Simulation summary

[DFT-HSE06] TlNpSe2Cl [P21/m]: calculated smallest valence-to-conduction band separation at the same k-point = 1.86 eV
[DFT-HSE06] FeSiP3O11 [R-3c]: calculated smallest valence-to-conduction band separation at the same k-point = 4.45 eV
[DFT-HSE06] RhBrCl2 [C2/m]: calculated smallest valence-to-conduction band separation at the same k-point = 2.80 eV, calculated band-gap energy (incl. SOC) = 2.68 eV
[DFT-HSE06] Mo2PuRbO8 [P-3m1]: calculated smallest valence-to-conduction band separation at the same k-point = 2.57 eV
[DFT-HSE06] RaCl4 [C2/m]: calculated smallest valence-to-conduction band separation at the same k-point = 3.90 eV, calculated band-gap energy (incl. SOC) = 3.79 eV, calculated SOC-corrected minimum direct gap = 3.90 eV
[DFT-HSE06] NpTl5S5 [P-1]: calculated smallest valence-to-conduction band separation at the same k-point = 1.44 eV
[DFT-HSE06] Cr2P4O13 [P21/c]: calculated smallest valence-to-conduction band separation at the same k-point = 4.71 eV
[DFT-HSE06] RbNp2F7 [Cmmm]: calculated smallest valence-to-conduction band separation at the same k-point = 2.79 eV
[DFT-HSE06] Pb2NaCsCl6 [R3]: calculated smallest valence-to-conduction band separation at the same k-point = 3.88 eV, calculated band-gap energy (incl. SOC) = 2.70 eV, calculated SOC-corrected minimum direct gap = 2.80 eV
[DFT-HSE06] CdNpCl6 [C2/m]: calculated smallest valence-to-conduction band separation at the same k-point = 3.47 eV
[DFT-HSE06] Cu3P4O14 [P-1]: calculated smallest valence-to-conduction band separation at the same k-point = 1.87 eV
[DFT-HSE06] Tl2RbCsCl4 [P2/m]: calculated smallest valence-to-conduction band separation at the same k-point = 4.38 eV, calculated band-gap energy (incl. SOC) = 4.07 eV, calculated SOC-corrected minimum direct gap = 4.20 eV
[DFT-HSE06] Sr2HgNpS5 [Cmc21]: calculated smallest valence-to-conduction band separation at the same k-point = 2.19 eV
[DFT-r2SCAN] AlNaH2 [Pm]: calculated smallest valence-to-conduction band separation at the same k-point = 1.55 eV
[r²SCAN+U] FeZnBi2O6 [R3]: calculated smallest valence-to-conduction band separation at the same k-point = 0.45 eV, calculated band-gap energy (incl. SOC) = 0.26 eV
[DFT-HSE06] PaP2O6F2 [P-3m1]: calculated smallest valence-to-conduction band separation at the same k-point = 3.60 eV
[DFT-HSE06] LiCsSiP2 [C2/m]: calculated smallest valence-to-conduction band separation at the same k-point = 1.20 eV, calculated band-gap energy (incl. SOC) = 1.15 eV
[GW (G₀W₀@r²SCAN)] PtZnSr3O6 [R-3c]: calculated smallest valence-to-conduction band separation at the same k-point = 4.81 eV, VBM quasiparticle weight Z = 0.77, quasiparticle renormalization factor Z at the CBM = 0.83, calculated band-gap energy (incl. SOC) = 4.60 eV, calculated SOC-corrected minimum direct gap = 4.62 eV
[DFT-HSE06] AlPO4 [P6222]: calculated smallest valence-to-conduction band separation at the same k-point = 7.44 eV, calculated band-gap energy (incl. SOC) = 7.41 eV [measured: AlPO4 (phase not stated): optical gap 8.1 eV]
[DFT-HSE06] Mo5Tl4O17 [P-1]: calculated smallest valence-to-conduction band separation at the same k-point = 3.31 eV, calculated band-gap energy (incl. SOC) = 3.24 eV, calculated SOC-corrected minimum direct gap = 3.30 eV
[DFT-HSE06] DyLiO2 [P21/c] (remark: 4f levels left out): calculated smallest valence-to-conduction band separation at the same k-point = 5.61 eV
[GW (G₀W₀@r²SCAN)] PdSeO3 [C2/m]: calculated smallest valence-to-conduction band separation at the same k-point = 2.18 eV, VBM quasiparticle weight Z = 0.72, quasiparticle renormalization factor Z at the CBM = 0.74, calculated band-gap energy (incl. SOC) = 2.16 eV, calculated SOC-corrected minimum direct gap = 2.16 eV [measured: PdSeO3 (P21/m): optical gap 2.71 eV (nanostructure, 2 layers, UV-vis absorption)]
[DFT-HSE06] NiGa2O4 [Imma]: calculated smallest valence-to-conduction band separation at the same k-point = 3.71 eV [measured: NiGa2O4 (alloy, Fd-3m): band gap 3.8 eV (film, spectroscopic ellipsometry)]
[DFT-HSE06] GaAgNaCl5 [C2/c]: calculated smallest valence-to-conduction band separation at the same k-point = 4.60 eV, calculated band-gap energy (incl. SOC) = 4.53 eV
[DFT-r2SCAN] Sc3AgCs2F12 [R-3m]: calculated smallest valence-to-conduction band separation at the same k-point = 4.15 eV
[DFT-HSE06] Y2LiRbO4 [Cmcm]: calculated smallest valence-to-conduction band separation at the same k-point = 5.20 eV, calculated band-gap energy (incl. SOC) = 5.15 eV
[DFT-HSE06] TbHo2TmN4 [P2/m] (remark: 4f levels left out): calculated smallest valence-to-conduction band separation at the same k-point = 0.89 eV
[r²SCAN+rVV10] K2TbDyS4 [P2/m] (remark: 4f levels left out): calculated smallest valence-to-conduction band separation at the same k-point = 2.60 eV
[DFT-HSE06] WBi2O6 [P42/mnm]: calculated smallest valence-to-conduction band separation at the same k-point = 2.73 eV, calculated band-gap energy (incl. SOC) = 2.02 eV, calculated SOC-corrected minimum direct gap = 2.34 eV
[DFT-HSE06] AgPdBF6 [P1]: calculated smallest valence-to-conduction band separation at the same k-point = 3.10 eV, calculated band-gap energy (incl. SOC) = 2.96 eV, calculated SOC-corrected minimum direct gap = 2.99 eV
[DFT-HSE06] Cs2CaC2O6 [R-3m]: calculated smallest valence-to-conduction band separation at the same k-point = 6.24 eV, calculated band-gap energy (incl. SOC) = 6.24 eV
[DFT-HSE06] SnCa2S4 [Ama2]: calculated smallest valence-to-conduction band separation at the same k-point = 3.67 eV, calculated band-gap energy (incl. SOC) = 3.56 eV, calculated SOC-corrected minimum direct gap = 3.65 eV [measured: SnCa2S4 (orthorhombic): band gap 2.32 eV]